{"compound": "Nb3Mo3PtAl", "space_group": "R3", "system": "+1% uniaxial strain along [0001]", "method": "RPBE+SOC", "N(E) within ~0.2 eV of EF [states/eV per atom]": 1.210}
{"compound": "AlBNSb", "space_group": "R3m", "method": "PBEsol", "N(E) within ~0.2 eV of EF [states/eV per atom]": 0.169}
{"compound": "SrPbNb2O6", "space_group": "P4/mmm", "system": "+2% uniaxial strain along [001]", "method": "PBE", "N(E) within ~0.2 eV of EF [states/eV per atom]": 0.325, "total energy per atom referenced to zero strain [meV per atom]": 3.392, "uniaxial stress (tension positive) [GPa]": 4.526}
{"compound": "A15 V3Ge", "space_group": "Pm-3n", "system": "+1% uniaxial strain along [111]", "method": "AM05", "N(E) within ~0.2 eV of EF [states/eV per atom]": 1.540}
{"compound": "L10 FePd", "space_group": "P4/mmm", "system": "at 1.5 GPa", "measured": "FePd (P4/mmm) at ambient pressure: ordered moment 3.01 μB (for Fe, extrapolated from room temperature to 0 K, by neutron diffraction)", "method": "LDA", "N(E) within ~0.2 eV of EF [states/eV per atom]": 0.654, "average electron speed at the Fermi level [10⁵ m/s]": 4.689, "spin polarization around the Fermi energy [%]": -55.44, "maximum spin magnetic moment on a single atom [Bohr magnetons]": 2.806}
{"compound": "Co-Pt-Ni compound CoPtNi", "space_group": "Imm2", "system": "+1.5% uniaxial strain along [100]", "method": "LDA", "N(E) within ~0.2 eV of EF [states/eV per atom]": 1.025, "average electron speed at the Fermi level [10⁵ m/s]": 3.032, "spin polarization around the Fermi energy [%]": -55.97, "maximum spin magnetic moment on a single atom [Bohr magnetons]": 1.778}
{"compound": "CsCl-type AlIr", "system": "at 2.5 GPa", "measured": "AlIr (Pm-3m) at ambient pressure: melting point 2393 K (phase-diagram study by thermal analysis)", "method": "r2SCAN", "N(E) within ~0.2 eV of EF [states/eV per atom]": 0.226, "average electron speed at the Fermi level [10⁵ m/s]": 5.136, "m.p. [K]": 2787}
{"compound": "titanium niobium vanadium nitride TiNbVN₃", "space_group": "Imm2", "system": "+1.12% shear strain between [100] and [001]", "method": "PBEsol", "N(E) within ~0.2 eV of EF [states/eV per atom]": 0.554, "total energy per atom referenced to zero strain [meV per atom]": 0.945, "σ_shear [GPa]": 2.856}
{"compound": "lanthanum hydride LaH₃", "space_group": "Fm3̄m", "system": "-1% uniaxial strain along [110]", "method": "revPBE", "remark": "doubtful", "N(E) within ~0.2 eV of EF [states/eV per atom]": 0.020}
{"compound": "Y-Zr-Rh compound YZrRh₄", "space_group": "F4̄3m", "system": "at 15 GPa", "method": "PBEsol", "N(E) within ~0.2 eV of EF [states/eV per atom]": 0.650}
{"compound": "Ti-Ag compound Ti₂Ag", "space_group": "I4/mmm", "system": "on the lattice of Zr2Ag", "method": "PBEsol", "remark": "doubtful", "N(E) within ~0.2 eV of EF [states/eV per atom]": 0.660}
{"compound": "Cu2Se", "space_group": "Cmcm", "system": "on the lattice of Cu2S", "method": "PBE", "N(E) within ~0.2 eV of EF [states/eV per atom]": 0.067}
{"compound": "Fe-Pt-Ni compound FePtNi", "space_group": "P3m1", "system": "+2% biaxial strain in the (0001) plane, other dimensions held", "method": "PW91", "N(E) within ~0.2 eV of EF [states/eV per atom]": 0.993, "average electron speed at the Fermi level [10⁵ m/s]": 3.578, "spin polarization around the Fermi energy [%]": -61.00, "maximum spin magnetic moment on a single atom [Bohr magnetons]": 2.857, "total energy per atom referenced to zero strain [meV per atom]": 14.64, "average in-plane stress (σxx + σyy)/2 (tensile > 0) [GPa]": 8.580}
{"compound": "ordered PdGe₀.₅Si₀.₅", "space_group": "P2₁/m", "system": "+3% shear strain between [001] and [100]", "method": "r2SCAN", "N(E) within ~0.2 eV of EF [states/eV per atom]": 0.278, "total energy per atom referenced to zero strain [meV per atom]": 4.015, "σ_shear [GPa]": 2.791}
{"compound": "GeSc₂Se₂Te₂", "space_group": "R3m", "system": "at 2 GPa", "method": "PBE+D3(BJ)", "N(E) within ~0.2 eV of EF [states/eV per atom]": 0.841}
{"compound": "W-Al compound WAl₂", "space_group": "Cmmm", "method": "PBE", "N(E) within ~0.2 eV of EF [states/eV per atom]": 0.586}
{"compound": "RuNi", "space_group": "P4/mmm", "system": "-1.5% uniaxial strain along [100]", "method": "PBEsol", "N(E) within ~0.2 eV of EF [states/eV per atom]": 1.356, "average electron speed at the Fermi level [10⁵ m/s]": 3.687, "total energy per atom referenced to zero strain [meV per atom]": 2.700, "uniaxial stress (tension positive) [GPa]": -4.784}
{"compound": "1T-PtSe2", "space_group": "P-3m1", "system": "at 2 GPa", "method": "PBE+D3(BJ)", "N(E) within ~0.2 eV of EF [states/eV per atom]": 0.247}
{"compound": "In₂Sc₆CN", "space_group": "Fm3̄m", "method": "WC", "N(E) within ~0.2 eV of EF [states/eV per atom]": 0.361}
{"compound": "Y₂CNIBr", "system": "2D sheet, on the lattice of La2CNIBr", "method": "PBE", "N(E) within ~0.2 eV of EF [states/eV per atom]": 0.222}
{"compound": "NbMo₂CN₂", "space_group": "Pm", "system": "-2.4% biaxial strain in the (001) plane", "method": "PBE", "N(E) within ~0.2 eV of EF [states/eV per atom]": 0.385}
{"compound": "hafnium molybdenum nitride HfMo₃N₄", "space_group": "Cmmm", "method": "r2SCAN", "N(E) within ~0.2 eV of EF [states/eV per atom]": 0.669}
{"compound": "PAs", "space_group": "R3m", "method": "r²SCAN+rVV10", "N(E) within ~0.2 eV of EF [states/eV per atom]": 0.093}
{"compound": "ordered GaTe₀.₅S₀.₅", "space_group": "R3̄m", "method": "PBE", "N(E) within ~0.2 eV of EF [states/eV per atom]": 0.463, "average electron speed at the Fermi level [10⁵ m/s]": 7.755}